DFT results

formula, space group, system, theory, remark, result, observed
O₅TiW, "Cc, No. 9", -, r²SCAN+rVV10, -, magnetic moment 0.00 μB/atom, -
silver gallate (AgGaO₂), "I4̄2d, No. 122", -, r²SCANh, -, volume per atom 13.5 A^3/atom, "AgGaO2 (Pna21): volume 13.59 Å³/atom (293 K, diffraction)"
CdPo, Pnnm, -, GGA-PBEsol, -, G 10 GPa; Young's modulus E 26 GPa, -
MgMo₂N₄Zn, "P3̄m1, No. 164", -, r²SCAN, -, compression modulus 270 GPa, -
iron monoboride (FeB), "Cmcm, No. 63", -, r²SCAN, -, ΔHf -0.27 eV/atom, "FeB (orthorhombic, Pnma): formation enthalpy -0.377 eV/atom (298 K)"
Cl₂Cu₃O, "C2/c, No. 15", -, r²SCAN+U, -, ρ 4.89 g/cm3; density of states at the Fermi level 0.077 per eV per atom, -
P₄Ru₃, "C2/m, No. 12", -, r²SCAN+rVV10, -, volume per atom 13.9 A^3/atom, -
AlAu₆Si, "C2, No. 5", -, r²SCAN, -, ρ 14.63 g/cm3; energy above the convex hull of competing phases 59 meV per atom; atomization energy per atom 3.68 eV/atom; density of states at the Fermi level 0.23 per eV per atom, -
Sr27Se20S6, Immm, -, r²SCANh, -, first-step mass loss due to Se release 38.2 %, -
MnN₂Ti₂, "P4/nmm, No. 129", -, r²SCAN, -, compression modulus 206 GPa, -
AgTiF6, P-1, -, HSE, -, calculated Eg (direct) 2.98 eV, -
Al₆CoFe₃, "P4/mmm, No. 123", -, r²SCAN, -, volume per atom 12.4 A^3/atom, -
Cs2NiAs2, Cmcm, -, r²SCAN, the magnetic order is undecided, magnetic moment 0.00 μB/atom, -
Ba4LaNi3O12, R-3m, -, r²SCAN, -, compression modulus 112 GPa, -
CrO₅P, "Pnma, No. 62", -, r²SCAN+U, -, G 33 GPa; Young's modulus E 77 GPa, -
CoPdSr, "P2₁/m, No. 11", -, r²SCAN, the magnetic order is undecided, largest atomic magnetic moment 2.00 μ_B; spontaneous magnetization 0.32 T; magnitude of the spin polarization at the Fermi level 44 %; E(lowest non-FM order) − E(FM) 0.0 meV per magnetic atom, -
arsenic(III) telluride (As₂Te₃), "R3c, No. 161", start: HSE06, G0W0@HSE06 (with r²SCAN's spin-orbit coupling added), -, "smallest direct quasiparticle gap from G0W0 on top of HSE06, including SOC 1.74 eV; minimum direct gap minus fundamental gap (G0W0 on HSE06, with spin-orbit coupling) 0.14 eV", -
Gd₃Nb₄O₃, "I4/mmm, No. 139", -, r²SCAN, -, largest atomic magnetic moment 6.95 μ_B; spontaneous magnetization 0.00 T; magnitude of the spin polarization at the Fermi level 0.00 %, -
Cl₂F₄K₂Re, "P1̄, No. 2", -, r²SCAN+rVV10, -, magnetic moment 0.00 μB/atom, -
zinc monoxide (ZnO), "Cmmm, No. 65", -, HSE, -, calculated Eg (direct) 2.33 eV, "ZnO (wurtzite, P63mc): band gap 3.37 eV (bulk)"
AlInMgS₆Si, "P3₁, No. 144", -, r²SCAN, -, magnetic moment 0.00 μB/atom, -
AsMoNaS, "R3m, No. 160", -, HSE, -, calculated Eg (direct) 1.69 eV, -
Sb₂SiTe₄, "R3̄m, No. 166", -, HSE, without spin-orbit coupling, calculated band-gap energy 0.28 eV, -
Sr2Y2O5, Pbam, -, r²SCAN, -, ρ 5.15 g/cm3; energy above the convex hull of competing phases 37 meV per atom; atomization energy per atom 6.34 eV/atom, -
zinc(II) sulfide (ZnS), "Pa3̄, No. 205", -, r²SCAN, -, ρ 4.46 g/cm3; atomization energy per atom 3.04 eV/atom, "ZnS (phase not stated): density 4 g/cm³ (powder, typical pigment grade); ZnS (zinc blende, F-43m): cohesive energy 609 kJ/mol"
silver metatitanate (Ag₂TiO₃), "Cmc2₁, No. 36", -, r²SCAN, -, ρ 5.86 g/cm3; energy above the convex hull of competing phases 88 meV per atom, -
AlFeRu₂, "P4/mmm, No. 123", -, r²SCAN, -, G 128 GPa; Young's modulus E 324 GPa, -
Co₉Ni₃ScSn₉Zr₈, "P31m, No. 157", "double counting: fixed, bands: pbesol, kelvin: 600", PBEsol+DMFT at 600 K with a fixed double counting, -, share of the density of states projected onto magnetic ions at the poorer gap edge in dynamical mean-field theory (0 if there is no gap or a wide band sets it) 0.00 %, -
Cu₃O₆Y, "C2/c, No. 15", -, r²SCAN, -, ρ 5.52 g/cm3; energy above the convex hull of competing phases 66 meV per atom; atomization energy per atom 4.71 eV/atom, -
O₅SnSr₄, "P2₁/m, No. 11", -, r²SCAN, -, volume per atom 17.2 A^3/atom, -
NiGaF5, I-42d, -, r²SCAN+U, -, volume per atom 11.0 A^3/atom, -
AgRuO(PO4), Pnma, -, r²SCAN+rVV10, -, ρ 5.59 g/cm3; energy above the convex hull of competing phases 84 meV per atom; atomization energy per atom 4.92 eV/atom, -